According to PET-OMat-S (machine-learned potential), CuW in Pm-3m, No. 221 has a ΔEf of 0.6 eV atom⁻¹.
According to GGA-PBE, Ge3Si4 in C2/m, No. 12 has a ΔEf of 0.4 eV atom⁻¹.
According to PET-OMat-S (machine-learned potential), ordered PbS0.25Se0.5Te0.25 in Pm, No. 6 (remark: doubtful: it relaxed to a cell whose proportions differ from the given one's by over 8%) has a ΔEf of -0.4 eV atom⁻¹.
At the GGA-PBEsol level, AlAs2Ga5P4 in Cm, No. 8 shows a ΔEf of -0.4 eV atom⁻¹.
At the GGA-PBEsol level, ordered Cd2PbS1.5Se1.5 in P3m1, No. 156 shows a ΔEf of -0.5 eV atom⁻¹.
At the DFT-LDA level, Ge2Ru3 in P-6m2, No. 187 shows a ΔEf of 0.1 eV atom⁻¹.
According to DFT-LDA, F6InKNa2 in Fm-3m, No. 225 (remark: doubtful: it includes the strain energy of another functional's geometry) has a ΔEf of -2.8 eV atom⁻¹.
At the SevenNet-0+D3(BJ) (machine-learned potential) level, NaS3Ta in R3c, No. 161 shows a ΔEf of -1.0 eV atom⁻¹.
At the GGA-PBEsol level, PbSnO2Se in P4/mmm (remark: doubtful: it includes the strain energy of another functional's geometry) shows a ΔEf of -0.8 eV atom⁻¹.
According to DFT-LDA, GePdPt in Amm2, No. 38 (remark: doubtful: it includes the strain energy of another functional's geometry) has a ΔEf of -0.5 eV atom⁻¹.
At the GGA-PBEsol level, C2TaTi in P4/mmm, No. 123 shows a ΔEf of -0.9 eV atom⁻¹.
At the PW91 level, Ag3Cu3Sn2 in Pmm2, No. 25 (remark: doubtful: it includes the strain energy of another functional's geometry) shows a ΔEf of 0.1 eV atom⁻¹.
At the r2SCAN meta-GGA level, HfZrW2N4O4 in Cm (remark: doubtful: it includes the strain energy of another functional's geometry) shows a ΔEf of -1.9 eV atom⁻¹.
According to PET-OMat-S (machine-learned potential), AuErGaSc in F-43m, No. 216 has a ΔEf of -0.7 eV atom⁻¹.
According to GGA-PBE, a freestanding sheet of MoReS4 (remark: doubtful: it includes the strain energy of another functional's geometry) has a ΔEf of -0.6 eV atom⁻¹.
According to TPSS, InNbO6Sr2 in P4/mmm, No. 123 (remark: doubtful: it includes the strain energy of another functional's geometry) has a ΔEf of -2.5 eV atom⁻¹.
At the GGA-PBE level, Zn3SiTe in Pmmm (remark: doubtful: it includes the strain energy of another functional's geometry) shows a ΔEf of 0.2 eV atom⁻¹.
At the PET-OMat-S+D3(BJ) (machine-learned potential) level, ordered WSe0.5Te1.5 in P-3m1, No. 164 (P-3m1-type order, 5% pairs of dissimilar atoms) shows a ΔEf of -0.2 eV atom⁻¹.
At the GGA-PBE level, PPb5 in R32, No. 155 shows a ΔEf of 0.2 eV atom⁻¹.
At the PET-MAD-S 1.6 (machine-learned potential) level, Al2N3Y in Cm, No. 8 shows a ΔEf of -1.5 eV atom⁻¹.
At the r2SCAN meta-GGA level, NiTi2 in Fm-3m, No. 225 (remark: doubtful: it includes the strain energy of another functional's geometry) shows a ΔEf of 0.1 eV atom⁻¹. As measured, NiTi2 (Fd-3m) has a formation enthalpy of -20 kcal/mol, or -0.289 eV/atom (298 K).
At the SevenNet-l3i5 (machine-learned potential) level, O6Si2Ti in C222, No. 21 (C222-type order, 33% pairs of dissimilar atoms) shows a ΔEf of -2.8 eV atom⁻¹.
According to GGA-PBE, a freestanding sheet of BiS3Sb has a ΔEf of -0.3 eV atom⁻¹.
At the DFT-LDA level, ordered Sn0.75Si0.25C in P-43m, No. 215 shows a ΔEf of 0.6 eV atom⁻¹.
According to PBE+U, Ag4Cr3MnO8 in C2/m, No. 12 has a ΔEf of -1.6 eV atom⁻¹.
At the rev-vdW-DF2 level, Ge2SbAlTe5 in P3m1 shows a ΔEf of -0.2 eV atom⁻¹.
According to SevenNet-0 (machine-learned potential), BiNbO6Pb2 in P4/mmm, No. 123 has a ΔEf of -1.5 eV atom⁻¹.
According to GGA-PBE, Hf2O8TaTi in P-4m2, No. 115 has a ΔEf of -3.1 eV atom⁻¹.
At the optB88-vdW level, KScTi2O6 in P4/mmm (remark: doubtful: it includes the strain energy of another functional's geometry) shows a ΔEf of -3.1 eV atom⁻¹.
At the PW91 level, B3In2PSb4 in R3m, No. 160 shows a ΔEf of 0.2 eV atom⁻¹.
At the r2SCAN+D3(BJ) level, In4N3Sb in Pmm2, No. 25 (remark: doubtful: it includes the strain energy of another functional's geometry) shows a ΔEf of 0.0 eV atom⁻¹.
At the BLYP level, AlB2-type chromium diboride (remark: not the ground state; doubtful) shows a ΔEf of -0.2 eV atom⁻¹. In experiments on CrB2 (P6/mmm), the formation enthalpy is -0.412 eV per atom (at 298 K, by solute-solvent drop calorimetry).